Calculated properties

Q: What does PBEsol give for IrMo4 [#87]?
A: The elastic stiffness constant C33 is 333.5 GPa, the elastic stiffness constant C44 is 111.5 GPa, the Poisson's ratio (Hill) is 0.368, the longitudinal sound velocity v_l (polycrystalline) is 5.656 km s⁻¹, the polycrystalline transverse sound velocity is 2.585 km s⁻¹ and the Debye temperature Θ_D from the average sound velocity is 350.8 K.

Task: estimate the r2SCAN result for OsRbCsO4 [#82].
Answer: elastic stiffness constant C33 18.24 GPa, elastic stiffness constant C44 1.49 GPa and Poisson's ratio (Hill) 0.412

Task: estimate the optPBE-vdW result for LiSrAs [#194].
Answer: elastic stiffness constant C33 63.70 GPa, elastic stiffness constant C44 34.66 GPa, Poisson's ratio (Hill) 0.173, longitudinal sound velocity v_l (polycrystalline) 4.705 km s⁻¹, polycrystalline transverse sound velocity 2.958 km s⁻¹ and Debye temperature Θ_D from the average sound velocity 335.7 K

Q: What does PBEsol give for Co3TaSi5 [#119]?
A: The elastic stiffness constant C33 is 289.9 GPa, the elastic stiffness constant C44 is 91.58 GPa, the Poisson's ratio (Hill) is 0.305, the longitudinal sound velocity v_l (polycrystalline) is 6.740 km s⁻¹, the polycrystalline transverse sound velocity is 3.568 km s⁻¹ and the Debye temperature Θ_D from the average sound velocity is 501.0 K.

Q: What does PBEsol give for Zn2Cr4CN [#164]?
A: The elastic stiffness constant C33 is 326.1 GPa, the elastic stiffness constant C44 is 122.8 GPa, the Poisson's ratio (Hill) is 0.242, the longitudinal sound velocity v_l (polycrystalline) is 7.029 km s⁻¹, the polycrystalline transverse sound velocity is 4.099 km s⁻¹ and the Debye temperature Θ_D from the average sound velocity is 615.6 K.

Q: What does PBEsol give for ordered Sr0.25Ca0.75Au [#156]?
A: The elastic stiffness constant C33 is 17.94 GPa, the elastic stiffness constant C44 is 10.26 GPa, the Poisson's ratio (Hill) is 0.367, the longitudinal sound velocity v_l (polycrystalline) is 2.377 km s⁻¹, the polycrystalline transverse sound velocity is 1.089 km s⁻¹ and the Debye temperature Θ_D from the average sound velocity is 119.0 K.

Task: estimate the LDA result for ZnHgCdTe3 [#156].
Answer: elastic stiffness constant C33 93.30 GPa, elastic stiffness constant C44 14.54 GPa, Poisson's ratio (Hill) 0.360, longitudinal sound velocity v_l (polycrystalline) 3.391 km s⁻¹, polycrystalline transverse sound velocity 1.585 km s⁻¹ and Debye temperature Θ_D from the average sound velocity 169.7 K

Task: estimate the r2SCAN result for chalcopyrite zinc germanium arsenide (at 0.5 GPa).
Answer: elastic stiffness constant C33 114.0 GPa, elastic stiffness constant C44 58.43 GPa, Poisson's ratio (Hill) 0.246, longitudinal sound velocity v_l (polycrystalline) 4.991 km s⁻¹, polycrystalline transverse sound velocity 2.898 km s⁻¹ and Debye temperature Θ_D from the average sound velocity 340.1 K
Measurements on ZnGeAs2 (I-42d) at ambient pressure find a transverse speed of sound of 2.73 km/s and a Debye temperature of 263 K (from elastic constants).

Task: estimate the r2SCAN+D3(BJ) result for ordered AlTe0.5Se0.5 [#156].
Answer: elastic stiffness constant C33 29.20 GPa, elastic stiffness constant C44 8.13 GPa and Poisson's ratio (Hill) 0.242

Q: What does r2SCAN+rVV10 give for Bi2InSe4 [#166]?
A: The elastic stiffness constant C33 is 42.11 GPa, the elastic stiffness constant C44 is 20.72 GPa and the Poisson's ratio (Hill) is 0.340.

Q: What does HSE06 give for InCdPS [#160]?
A: The elastic stiffness constant C33 is 116.4 GPa, the elastic stiffness constant C44 is 23.19 GPa, the Poisson's ratio (Hill) is 0.315, the longitudinal sound velocity v_l (polycrystalline) is 4.639 km s⁻¹, the polycrystalline transverse sound velocity is 2.411 km s⁻¹ and the Debye temperature Θ_D from the average sound velocity is 272.5 K.

Task: estimate the PBEsol result for Bi8NiZnRh2 [#139].
Answer: elastic stiffness constant C33 139.9 GPa, elastic stiffness constant C44 12.13 GPa, Poisson's ratio (Hill) 0.371, longitudinal sound velocity v_l (polycrystalline) 3.185 km s⁻¹, polycrystalline transverse sound velocity 1.443 km s⁻¹ and Debye temperature Θ_D from the average sound velocity 165.9 K

Task: estimate the r2SCAN result for CuPdTi4 [#123] (same cell size and shape as Zr4PdCu).
Answer: elastic stiffness constant C33 52.67 GPa, elastic stiffness constant C44 37.19 GPa, Poisson's ratio (Hill) 0.201, longitudinal sound velocity v_l (polycrystalline) 3.956 km s⁻¹, polycrystalline transverse sound velocity 2.420 km s⁻¹ and Debye temperature Θ_D from the average sound velocity 294.5 K

Task: estimate the HSE06 result for AlNb2C [#194] (same cell size and shape as Zr2AlC).
Answer: elastic stiffness constant C33 143.3 GPa, elastic stiffness constant C44 81.79 GPa, Poisson's ratio (Hill) 0.097, longitudinal sound velocity v_l (polycrystalline) 5.707 km s⁻¹, polycrystalline transverse sound velocity 3.813 km s⁻¹ and Debye temperature Θ_D from the average sound velocity 480.2 K
In experiments on unstrained AlNb2C (211 MAX phase, P63/mmc), the transverse speed of sound is 4306 m/s and the Debye temperature is 540 K (calorimetric). In experiments on unstrained AlNb2C (P63/mmc), the Poisson's ratio is 0.21 (polycrystal, ultrasonic speeds of sound) and the longitudinal speed of sound is 7.125 km/s (polycrystal, ultrasonic speeds of sound).

Task: estimate the HSEsol result for Fr3HI2 [P-3m1].
Answer: elastic stiffness constant C33 13.99 GPa, elastic stiffness constant C44 8.18 GPa, Poisson's ratio (Hill) 0.291, longitudinal sound velocity v_l (polycrystalline) 1.674 km s⁻¹, polycrystalline transverse sound velocity 0.909 km s⁻¹ and Debye temperature Θ_D from the average sound velocity 81.98 K

Task: estimate the GAM result for β-cristobalite-type germanium dioxide [#122].
Answer: elastic stiffness constant C33 56.94 GPa, elastic stiffness constant C44 23.12 GPa, Poisson's ratio (Hill) 0.229, longitudinal sound velocity v_l (polycrystalline) 4.101 km s⁻¹, polycrystalline transverse sound velocity 2.430 km s⁻¹ and Debye temperature Θ_D from the average sound velocity 313.6 K
Measurements on GeO2 (amorphous) find a Poisson's ratio of 0.21, a transverse speed of sound of 2.21 km/s (290 K) and a Debye temperature of 307 K (from elastic constants, sound velocities). Measurements on GeO2 (rutile, P42/mnm) find a longitudinal speed of sound of 8.56 km/s (293 K, Hill average of single-crystal elastic constants, ultrasonic pulse).

Task: estimate the r2SCAN result for Ti4V2C3N3 [#156].
Answer: elastic stiffness constant C33 670.7 GPa, elastic stiffness constant C44 68.01 GPa, Poisson's ratio (Hill) 0.290, longitudinal sound velocity v_l (polycrystalline) 9.096 km s⁻¹, polycrystalline transverse sound velocity 4.949 km s⁻¹ and Debye temperature Θ_D from the average sound velocity 769.4 K

Q: What does PBEsol give for SnAu3Pt4 [#139]?
A: The elastic stiffness constant C33 is 246.7 GPa, the elastic stiffness constant C44 is 65.15 GPa, the Poisson's ratio (Hill) is 0.404, the longitudinal sound velocity v_l (polycrystalline) is 3.786 km s⁻¹, the polycrystalline transverse sound velocity is 1.523 km s⁻¹ and the Debye temperature Θ_D from the average sound velocity is 202.5 K.

Q: What does PBEsol give for Y2HfCu6 [P6/mmm]?
A: The elastic stiffness constant C33 is 106.3 GPa, the elastic stiffness constant C44 is 27.11 GPa, the Poisson's ratio (Hill) is 0.378, the longitudinal sound velocity v_l (polycrystalline) is 4.094 km s⁻¹, the polycrystalline transverse sound velocity is 1.812 km s⁻¹ and the Debye temperature Θ_D from the average sound velocity is 239.4 K.

Q: What does rev-vdW-DF2 give for SbSeBr [P63mc] (on the lattice of SbSeCl)?
A: The elastic stiffness constant C33 is 53.22 GPa, the elastic stiffness constant C44 is 20.56 GPa and the Poisson's ratio (Hill) is 0.299.

Q: What does r2SCAN give for Nb3TiSi2Sn2 [#156]?
A: The elastic stiffness constant C33 is 194.1 GPa, the elastic stiffness constant C44 is 124.1 GPa, the Poisson's ratio (Hill) is 0.291, the longitudinal sound velocity v_l (polycrystalline) is 5.576 km s⁻¹, the polycrystalline transverse sound velocity is 3.025 km s⁻¹ and the Debye temperature Θ_D from the average sound velocity is 376.3 K.

Task: estimate the HSE12s result for Al4In2LuY [#123].
Answer: elastic stiffness constant C33 142.5 GPa, elastic stiffness constant C44 54.19 GPa, Poisson's ratio (Hill) 0.200, longitudinal sound velocity v_l (polycrystalline) 4.852 km s⁻¹, polycrystalline transverse sound velocity 2.970 km s⁻¹ and Debye temperature Θ_D from the average sound velocity 356.3 K

Q: What does r2SCAN give for Ag3RuSc4 [#123]?
A: The elastic stiffness constant C33 is 119.8 GPa, the elastic stiffness constant C44 is 44.18 GPa, the Poisson's ratio (Hill) is 0.330, the longitudinal sound velocity v_l (polycrystalline) is 4.774 km s⁻¹, the polycrystalline transverse sound velocity is 2.403 km s⁻¹ and the Debye temperature Θ_D from the average sound velocity is 300.5 K.

Q: What does r2SCAN give for LaYBi2 [P4/mmm]?
A: The elastic stiffness constant C33 is 129.5 GPa, the elastic stiffness constant C44 is 21.76 GPa, the Poisson's ratio (Hill) is 0.250, the longitudinal sound velocity v_l (polycrystalline) is 3.526 km s⁻¹, the polycrystalline transverse sound velocity is 2.035 km s⁻¹ and the Debye temperature Θ_D from the average sound velocity is 206.9 K.

Task: estimate the r2SCAN result for Ba2SrTlO [P4/mmm].
Answer: elastic stiffness constant C33 65.87 GPa, elastic stiffness constant C44 25.32 GPa, Poisson's ratio (Hill) 0.254, longitudinal sound velocity v_l (polycrystalline) 3.230 km s⁻¹, polycrystalline transverse sound velocity 1.854 km s⁻¹ and Debye temperature Θ_D from the average sound velocity 194.1 K

Q: What does PBEsol give for BaAuZn2Ga [I4mm]?
A: The elastic stiffness constant C33 is 84.28 GPa, the elastic stiffness constant C44 is 24.80 GPa, the Poisson's ratio (Hill) is 0.394, the longitudinal sound velocity v_l (polycrystalline) is 3.153 km s⁻¹, the polycrystalline transverse sound velocity is 1.319 km s⁻¹ and the Debye temperature Θ_D from the average sound velocity is 159.8 K.

Task: estimate the r2SCAN result for CuCs5O2Te [#123].
Answer: elastic stiffness constant C33 34.34 GPa, elastic stiffness constant C44 4.83 GPa, Poisson's ratio (Hill) 0.336, longitudinal sound velocity v_l (polycrystalline) 2.605 km s⁻¹, polycrystalline transverse sound velocity 1.294 km s⁻¹ and Debye temperature Θ_D from the average sound velocity 128.6 K

Q: What does HSE06 give for Co2PtAl4 [R-3m]?
A: The elastic stiffness constant C33 is 293.4 GPa, the elastic stiffness constant C44 is 98.11 GPa, the Poisson's ratio (Hill) is 0.248, the longitudinal sound velocity v_l (polycrystalline) is 6.388 km s⁻¹, the polycrystalline transverse sound velocity is 3.698 km s⁻¹ and the Debye temperature Θ_D from the average sound velocity is 516.2 K.

Task: estimate the rVV10 result for ZrTaHf2S8 [#156].
Answer: elastic stiffness constant C33 46.01 GPa, elastic stiffness constant C44 11.17 GPa and Poisson's ratio (Hill) 0.238

Task: estimate the rev-vdW-DF2 result for ZrTe2 [P63mc].
Answer: elastic stiffness constant C33 39.34 GPa, elastic stiffness constant C44 9.62 GPa and Poisson's ratio (Hill) 0.249

Q: What does r2SCAN+D3(BJ) give for BaRuAs [P4/nmm]?
A: The elastic stiffness constant C33 is 33.52 GPa, the elastic stiffness constant C44 is 5.88 GPa, the Poisson's ratio (Hill) is 0.262, the longitudinal sound velocity v_l (polycrystalline) is 3.140 km s⁻¹, the polycrystalline transverse sound velocity is 1.782 km s⁻¹ and the Debye temperature Θ_D from the average sound velocity is 193.4 K.

Task: estimate the r2SCAN result for Ta4BaS6 [#123].
Answer: elastic stiffness constant C33 144.3 GPa, elastic stiffness constant C44 59.26 GPa, Poisson's ratio (Hill) 0.236, longitudinal sound velocity v_l (polycrystalline) 5.016 km s⁻¹, polycrystalline transverse sound velocity 2.947 km s⁻¹ and Debye temperature Θ_D from the average sound velocity 358.9 K